DFT results

[r2SCAN meta-GGA] tetragonal V7Ir (I4/mmm), (104) face: E_vac − EF = 3.98 eV
[r2SCAN meta-GGA] V4Pt2C3 (P-3m1), (0001) surface: E_vac − EF = 4.73 eV
[r2SCAN meta-GGA] monoclinic NaCuS2 (C2/m), (100) face: E_vac − EF = 5.46 eV
[r2SCAN meta-GGA] cubic ScMg3 (Pm-3m), (211) face: E_vac − EF = 3.50 eV
[r2SCAN meta-GGA] WB4 (P63/mmc), (10-11) surface: E_vac − EF = 5.11 eV
[r2SCAN meta-GGA] orthorhombic Ti3SiO (Cmcm), (010) face: E_vac − EF = 3.76 eV
[r2SCAN meta-GGA] monoclinic Na8Ta9N18 (C2/m), (31-2) face: E_vac − EF = 3.49 eV
[r2SCAN meta-GGA] PdSn2 (P4/mbm), (101) surface: E_vac − EF = 4.44 eV
[r2SCAN+rVV10] trigonal Ti3O (P-31c), (11-22) face: E_vac − EF = 3.87 eV
[r2SCAN meta-GGA] tetragonal Cu6GaGe (P4/mmm), (113) face: E_vac − EF = 4.71 eV
[r2SCAN meta-GGA] tetragonal MoSi (P4/nmm), (103) face: E_vac − EF = 4.46 eV
[r2SCAN meta-GGA] orthorhombic WReB4 (Pmma), (001) face: E_vac − EF = 4.62 eV
[r2SCAN meta-GGA] orthorhombic Zr4VMoC2N2 (Pmma), (001) face: E_vac − EF = 2.30 eV
[r2SCAN+rVV10] orthorhombic vanadium diselenide (VSe2) (Pnnm), (120) face: E_vac − EF = 5.23 eV; vs experiment: VSe2 (P-3m1): work function 5 eV (film, 1 layer, 300 K, synchrotron photoemission)
[r2SCAN meta-GGA] L10 manganese aluminum, (201) face: E_vac − EF = 4.33 eV
[r2SCAN meta-GGA] orthorhombic Y3Ge8 (Immm), (010) face: E_vac − EF = 3.98 eV
[r2SCAN meta-GGA] tetragonal Y5CSe4 (I4/m), (001) face: E_vac − EF = 2.49 eV
[r2SCAN meta-GGA] rhombohedral NiCo3Sn6Te6 (R-3), (02-21) face: E_vac − EF = 4.69 eV
[r2SCAN meta-GGA] trigonal Ni3ReTe8 (P-3m1), (0001) face: E_vac − EF = 4.64 eV
[r2SCAN meta-GGA] monoclinic Ta2V2C3 (C2/m), (201) face: E_vac − EF = 3.77 eV
[r2SCAN meta-GGA] monoclinic FePd13 (C2/m), (101) face: E_vac − EF = 5.01 eV
[r2SCAN meta-GGA] tetragonal Zr4Mo3C2N2 (I4/mmm), (001) face: E_vac − EF = 2.44 eV
[r2SCAN meta-GGA] tetragonal SrScGe (I4/mmm), (001) face: E_vac − EF = 2.29 eV
[GGA-PBEsol] tetragonal Ti4N5 (I4/m), (130) face: E_vac − EF = 3.91 eV